Calculated properties

formula	symmetry	case	observed	functional	remark	result
AgAuAl2O4	P-6m2	-	-	HSE06 hybrid DFT	-	calculated band gap 1.4 eV
tetragonal Rb₂MgSiTe₄	I4̄2m, tetragonal	-	-	DD-RSH-CAM	-	calculated band gap 2.7 eV
NiCu4	C2/m	-	-	TM	doubtful: the cell isn't fully relaxed	density of states N(E) averaged over approximately EF ± 0.4 eV 0.548 states/eV per atom
tetragonal CaRhGe₃	I4mm, tetragonal	-	-	r2SCAN meta-GGA	-	average volume per atom 19 Å³/atom
cubic MgPbF₆	Fm3̄m, cubic	-	-	DFT (PBEsol)	-	static dielectric constant ε0 6
hexagonal VIrCo	P6₃/mmc, hexagonal	-	-	DFT (PBEsol)	-	lowest Γ-point phonon frequency excluding acoustic modes (imaginary reported as negative) 119.4 cm⁻¹
tetragonal silver thiophosphate (Ag₃PS₄)	I4̄2m, tetragonal	-	Ag3PS4 (Pmn21): volume 21.32 Å³/atom (diffraction)	PET-OMAD-S (machine-learned potential)	-	average volume per atom 21 Å³/atom
orthorhombic ScNi₄Pb	Cmmm, orthorhombic	-	-	DFT (PBEsol)	-	formation energy from the elements -0.1 eV per atom
MgCd2Be2Te5	I-4m2	-	-	HSE06 hybrid DFT	-	calculated smallest direct gap 2.458 eV
triclinic TlPS₂Se₂	P1, triclinic	-	-	HSE06 hybrid DFT	doubtful	average electron effective mass 0.48 mₑ
orthorhombic CdSiPSb	I2₁2₁2₁, orthorhombic	-	-	MACE-MPA-0 (machine-learned potential)	-	average volume per atom 26 Å³/atom
cubic PdAu₂In	Fm3̄m, cubic	-	-	r2SCAN meta-GGA	-	formation energy from the elements -0.3 eV per atom
rhombohedral NaScSe₂	R3m, rhombohedral	-	-	r2SCAN meta-GGA	-	average volume per atom 23 Å³/atom
K2Mg3SnP4	C222	-	-	DFT (PBEsol)	-	formation energy from the elements -0.5 eV per atom
cubic zinc telluride	-	at a pressure of 4 GPa	ZnTe (F-43m) at ambient pressure: thermal conductivity 18 W/(m K) (300 K)	PET-OMat-S (machine-learned potential)	-	mean κ_lat (T = 300 K) 17.46 W m-1 K-1; average lattice thermal conductivity of the isotopically pure crystal at 300 K 18.37 W m-1 K-1
hexagonal ZrTiB₄	P6/mmm, hexagonal	1/1 superlattice	-	r2SCAN meta-GGA	-	average volume per atom 9 Å³/atom
triclinic ZnTlAlSe₃Te	P1, triclinic	(001) in-plane biaxial strain of -1.5%	-	evGW@r2SCAN	-	calculated smallest direct gap 1.518 eV
CdHg2Zn2Se5	R3m	+1.2% biaxial strain in the (0001) plane	-	Stillinger-Weber (force field)	without LO-TO splitting	highest phonon wavenumber at q = 0 (without LO–TO splitting) 313 cm⁻¹
monoclinic CaAl₃Ge	Cm, monoclinic	-	-	PET-OMat-S (machine-learned potential)	doubtful	lowest Γ-point phonon frequency excluding acoustic modes (imaginary reported as negative) 90.72 cm⁻¹
cubic Ni₂TiAl	Fm3̄m, cubic	-	-	DFT-LDA	-	density of states N(E) averaged over approximately EF ± 0.2 eV 0.845 states/eV per atom; average band velocity magnitude at EF 3.063 10⁵ m/s
cubic MgMn₄Sn	F4̄3m, cubic	-	-	r2SCAN meta-GGA	without LO-TO splitting	highest phonon wavenumber at q = 0 (without LO–TO splitting) 331 cm⁻¹
trigonal YAl₂Ge₂	P3̄m1, trigonal	-	-	WC	-	density of states N(E) averaged over approximately EF ± 0.2 eV 0.319 states/eV per atom
Hg5SSe4	I4/mmm	-	-	SevenNet-l3i5 (machine-learned potential)	-	polycrystalline shear modulus in the Voigt-Reuss-Hill approximation 14.77 GPa; E_VRH 40.67 GPa; c11 79.04 GPa; c12 42.52 GPa; c13 46.60 GPa; c33 65.92 GPa
triclinic In₂Ga₄NP₄As	P1, triclinic	-	-	DFT (PBEsol)	-	average volume per atom 20 Å³/atom
tetragonal NaAgS	P4/nmm, tetragonal	-	-	B3PW91	-	calculated band gap 1.7 eV
orthorhombic Pb₃SeTe₂	Immm, orthorhombic	(001) in-plane biaxial strain of +2%	-	HSE06 hybrid DFT	-	average volume per atom 34 Å³/atom
Nb2Al	I4/mmm	-	-	rev-vdW-DF2	-	average volume per atom 17 Å³/atom
trigonal ZrSnPtS₆	P3m1, trigonal	[11̄00]–[0001] shear strain: +0.75%	-	HSE06+D3(BJ)	-	lowest Γ-point phonon frequency excluding acoustic modes (imaginary reported as negative) 30.03 cm⁻¹
monoclinic GaAl₄BP₆	Cm, monoclinic	-	-	PBEsol+D3(BJ)	-	average electron effective mass 0.36 mₑ
SrZrO3	Pnma	-	-	HSE06+BSE	-	refractive index n at 589 nm with electron-hole interaction 2.163
rhombohedral Pb₂Cd₃S₃Te₂	R3m, rhombohedral	-	-	TASK	-	calculated band gap 1.0 eV
orthorhombic CaMgHf₂O₆	Imm2, orthorhombic	-	-	MACE-MPA-0 (machine-learned potential)	-	average volume per atom 12 Å³/atom